First-principles data

## Cs2LiO4Ta (Cmc2_1, #36)
r2SCANh results
ε∞: 2.77
lowest Γ-point optical vibrational wavenumber: 37 1/cm
frequency of the highest optical mode at the Γ point (LO–TO splitting included): 884 1/cm

## Ba2MoO5 (P4mm, #99)
r2SCAN meta-GGA results
crystal density: 5.27 g/cm3
E_hull (compound itself excluded from the hull): 90 meV atom⁻¹
atomization energy per atom: 5.72 eV per atom

## BaLi2S4Sn (I-42m, #121)
r2SCAN+rVV10 with independent particles and HSE06's gap, where absorption reaches 1 per μm results
remark: 0.53 eV above the gap
optical absorption edge taken at α = 1 μm⁻¹: 4.11 eV

## GeSe (P2_13, #198)
HSE06 hybrid DFT results
calculated direct band gap: 1.65 eV
calculated Eg (with SOC): 1.59 eV
expt.: GeSe (Pnma): smallest direct gap = 1.15 eV (single crystal, room-temperature absorption); GeSe (orthorhombic, Pnma): band gap = 1.14 eV (single crystal)

## CaCdP2Sn (R-3m, #166)
r2SCAN meta-GGA results
magnetic moment per atom: 0.00 Bohr magnetons per atom

## MgO6Sr2Te (R-3, #148)
r2SCAN meta-GGA results
crystal density: 5.65 g/cm3
E_hull (compound itself excluded from the hull): -64 meV atom⁻¹
atomization energy per atom: 5.01 eV per atom

## GaNbO4 (P2_1/c, #14)
r2SCAN meta-GGA results
calculated direct band gap: 2.34 eV

## AlB2-type B2Sc, (11-22) face
r2SCAN meta-GGA results
electron work function: 3.67 eV
expt.: B2Sc (P6/mmm): work function = 2.9 eV (298 K)

## NiSiTe (Pbca, #61)
r2SCAN meta-GGA results
magnetic moment per atom: 0.00 Bohr magnetons per atom

## ordered W0.5Mo0.5O3 (P2_1/c, #14)
r2SCAN meta-GGA results
modulus of rigidity (G): 47 GPa
Young's modulus: 100 GPa

## AlO4Sc2 (Fd-3m, #227)
r2SCAN meta-GGA results
magnetic moment per atom: 0.00 Bohr magnetons per atom

## ordered Sc0.5Al0.5N (Pna2_1, #33)
r2SCAN meta-GGA results
ΔEf: -1.73 eV per atom

## CuO5Pd4 (Ama2, #40)
r2SCAN+U results
maximum atomic magnetic moment μ_max: 0.62 μB
magnetization: 0.00 T
E(lowest non-FM order) − E(FM): -6.2 meV per magnetic atom

## Cu2O11Ta4 (C2/c, #15), temperature: 300
Boltzmann equation in the hybrid HSE06 results
orientation-averaged phonon thermal conductivity at 300 K calculated with the HSE06 hybrid functional: 2.69 W/m-K
mean relative phonon linewidth at 300 K (HSE06): 2.9 %
relative coherence contribution to the lattice thermal conductivity at 300 K (BTE, HSE06): 24.54 %

## GeSSnTe (R3m, #160), temperature: 300
Boltzmann equation in r2SCAN+rVV10 results
r2SCAN BTE lattice thermal conductivity at 300 K, averaged over x, y and z: 1.97 W/m-K
minimum over directions of the lattice thermal conductivity κl at 300 K from r2SCAN Boltzmann transport: 1.16 W/m-K
ratio of κL in the most conductive direction to that in the least conductive at 300 K (Boltzmann transport, r²SCAN): 2.04
r2SCAN Boltzmann-equation mean phonon linewidth relative to frequency at 300 K: 3.59 %
off-diagonal fraction κOD/κL at 300 K (BTE, r2SCAN): 9.30 %

## Co4HfTa (F-43m, #216)
r2SCAN, at 300 K with vibrations results
phonon-corrected volume V at 300 K from the r2SCAN meta-GGA: 13.31 Å^3/atom

## MgNiO6Pt2 (R3, #146)
r2SCAN+U results
crystal density: 9.03 g/cm3
E_hull (compound itself excluded from the hull): 23 meV atom⁻¹

## Nb2O3Ti (P4/mmm, #123)
r2SCAN+U, with independent particles results
k_film(365 nm): 2.19
thin-film refractive index (n) at λ = 365 nm: 1.98

## Ba2Be2O6Zr (R-3m, #166)
HSE06 hybrid DFT results
calculated band gap: 5.97 eV

## AgScS2 (R3m)
r2SCAN+rVV10 results
ΔEf: -1.43 eV per atom

## As4In2SiZn (I-4, #82)
HSE06 hybrid DFT results
calculated direct band gap: 1.03 eV
crystal density: 5.21 g/cm3
E_hull (compound itself excluded from the hull): 16 meV atom⁻¹

## Cs2MgMo4O16Ti (P-1, #2), (001) face
r2SCAN meta-GGA results
surface formation energy: 0.21 J/m2

## Br4In3 (Pm-3m, #221), spin-paired calculation
r2SCAN+rVV10 results
ΔEf: -0.67 eV per atom

## B2LuO6Y (R-3, #148)
r2SCAN0 results
magnetic moment per atom: 0.00 Bohr magnetons per atom

## CaN2O2Sc3 (R-3m, #166)
r2SCAN meta-GGA results
polarization-dependent reflectance difference (633 nm): 33 points
mean interband contribution to Im ε between 800 and 2500 nm: 11.3
mean absorption cross section per unit volume of a small sphere in water at wavelengths from 700 to 1350 nm: 30.0 μm² per μm³
mean absorption cross section per unit volume of a small sphere in water at wavelengths from 400 to 700 nm: 13.6 μm² per μm³

## LuBi3O6 (R-3)
r2SCAN meta-GGA results
bulk modulus: 60 GPa

## Au6Sn7Si3P12 (C2)
r2SCAN+rVV10 results
lattice thermal conductivity along the most conductive direction at 300 K (BTE, r2SCAN): 0.38 W/m-K

## Ge2Na6PdS8 (P-1, #2)
rev-vdW-DF2 results
crystal density: 2.79 g/cm3
E_hull (compound itself excluded from the hull): 32 meV atom⁻¹

## TiSnF6 (P1)
r2SCAN meta-GGA results
maximum longitudinal piezoelectric constant e33: 1.82 C/m2
largest g33 over all crystal orientations: 124.3 mV m/N
maximum electromechanical coupling coefficient k_t²: 16.8 %
largest thin-film transverse piezoelectric coefficient e31,f: 1.80 C/m2

## Ba2CaZn2As2F4 (I4/mmm), (103) surface
r2SCAN meta-GGA results
surface formation energy: 0.54 J/m2

## hexagonal Sb2Te
r2SCAN+rVV10 results
crystal density: 6.46 g/cm3
E_hull (compound itself excluded from the hull): 6 meV atom⁻¹
atomization energy per atom: 2.77 eV per atom
Fermi-level density of states: 0.05 per eV per atom

## AsO4SbZn (Pbam, #55)
r2SCAN+rVV10 results
V/N: 14.2 Å^3/atom